When cubic Fe₂Pd (110) (space group Fd3̄m) is calculated with DFT-r2SCAN, the work function is 4.2 eV.
We ran DFT-r2SCAN on tetragonal Sc₁₀Al₄O₃ (001) (space group I4/mmm) and found that its work function is 3.2 eV.
We ran DFT-r2SCAN on monoclinic Zr₈O₃N (111̄) (space group P2/m) and found that its work function is 3.3 eV.
We ran DFT-r2SCAN on orthorhombic Hf₂Sn (103) (space group Pnma) and found that its work function is 3.9 eV.
We ran DFT-r2SCAN on tetragonal Cr₈Re (001) (space group I4/mmm) and found that its work function is 3.9 eV.
We ran DFT-r2SCAN on hexagonal Gd₆FeBi₂ (101̄0) (space group P6̄2m) and found that its work function is 3.2 eV.
When rhombohedral PtB (0001) (space group R3̄m) is calculated with r2SCAN+D4, the work function is 4.8 eV.
When orthorhombic GeSe (010) (space group Cmcm) is calculated with r2SCAN+rVV10, the work function is 4.8 eV. Measurements on GeSe (Pnma) find a work function of 5.27 eV (photoemission).
When orthorhombic MoPd₃ (001) (space group Pmmn) is calculated with DFT-r2SCAN, the work function is 4.9 eV.
When orthorhombic MoCr₃ (001) (space group Cmcm) is calculated with DFT-r2SCAN, the work function is 4.6 eV.
We ran DFT-PBEsol on the (11-20) surface of Co3InSn2 (space group P6/mmm) and found that its work function is 4.2 eV.
We ran r2SCAN+rVV10 on the (20-1) surface of Y2Bi2O (space group C2/m) and found that its work function is 4.9 eV.
We ran DFT-r2SCAN on monoclinic CrFe₂As₆ (011) (space group P2/m) and found that its work function is 4.7 eV.
We ran r2SCAN+rVV10 on orthorhombic PrPd₂Sn₄ (101) (space group Cmcm) and found that its work function is 4.2 eV.
We ran DFT-r2SCAN on the (20-1) surface of Mn5Ga6 (space group C2/m) and found that its work function is 4.2 eV.
We ran DFT-r2SCAN on tetragonal ZrMn₄Si₂ (310) (space group P4₂/mnm) and found that its work function is 4.3 eV.
When orthorhombic La₃Mg₄Si₄ (110) (space group Immm) is calculated with DFT-r2SCAN, the work function is 2.6 eV.
When tetragonal Ag₅Zn₄Al (111) (space group P4/mmm) is calculated with DFT-r2SCAN, the work function is 4.5 eV.
When the (111) surface of fluorite-type CoSi2 (space group Fm-3m) (no spin) is calculated with DFT-r2SCAN, the work function is 5.2 eV. When CoSi2 (Fm-3m) is measured, the work function is 4.4 eV.
We ran DFT-r2SCAN on hexagonal HoPt₄B (101̄1) (space group P6/mmm) and found that its work function is 4.5 eV.
We ran DFT-r2SCAN on orthorhombic Li₆Au (100) (space group Cmcm) and found that its work function is 2.9 eV.
When tetragonal FeBi₂ (110) (space group I4/mcm) is calculated with DFT-r2SCAN, the work function is 4.2 eV.
When the (331) surface of Co2VAl (space group Fm-3m) is calculated with DFT-r2SCAN, the work function is 4.2 eV.
When WC-type HfS (0001) is calculated with DFT-r2SCAN, the work function is 5.0 eV.
We ran r2SCAN+rVV10 on rhombohedral BaCu₄As₂ (101̄1) (space group R3̄m) and found that its work function is 3.6 eV.
We ran DFT-r2SCAN on monoclinic MnFeSi₂ (101̄) (space group P2₁) and found that its work function is 4.9 eV.
When orthorhombic CuMnHfS₄ (011) (space group Imma) is calculated with DFT-r2SCAN, the work function is 4.8 eV.
When tetragonal Mg₂Ga₅ (301) (space group I4/mmm) is calculated with DFT-r2SCAN, the work function is 4.1 eV.
When full-Heusler Ni₂MnSb (211) is calculated with DFT-r2SCAN, the work function is 4.4 eV.
We ran DFT-r2SCAN on orthorhombic Rh₂ZrSi (011) (space group Pnma) and found that its work function is 3.4 eV.
We ran DFT-r2SCAN on monoclinic Hf₂Zr₂C₃ (101) (space group C2/m) and found that its work function is 3.3 eV.
When the (100) surface of MnPd7Ge2 (space group I4/mmm) is calculated with DFT-r2SCAN, the work function is 4.6 eV.